hexagonal NbB₂; LDA; density of electronic states g(E) within roughly 0.2 eV on either side of the Fermi level 0.335 states/eV per atom; average band velocity magnitude at EF 8.282 10⁵ m/s
ordered Sc₀.₅Ga₀.₅N in R3̄m, rhombohedral; GGA-PBEsol (remark: without LO-TO splitting); ω_max(Γ) 638 cm⁻¹
fluorite-type ScH2 in Fm-3m; GGA-PBEsol (remark: without LO-TO splitting); ω_max(Γ) 1205 cm⁻¹
L12 In₃Y, -4.5% (001) biaxial strain; GGA-PBE; V/N 23.6 Å3/atom [experimental value: unstrained In3Y (Pm-3m): volume 24.33 Å³/atom (diffraction)]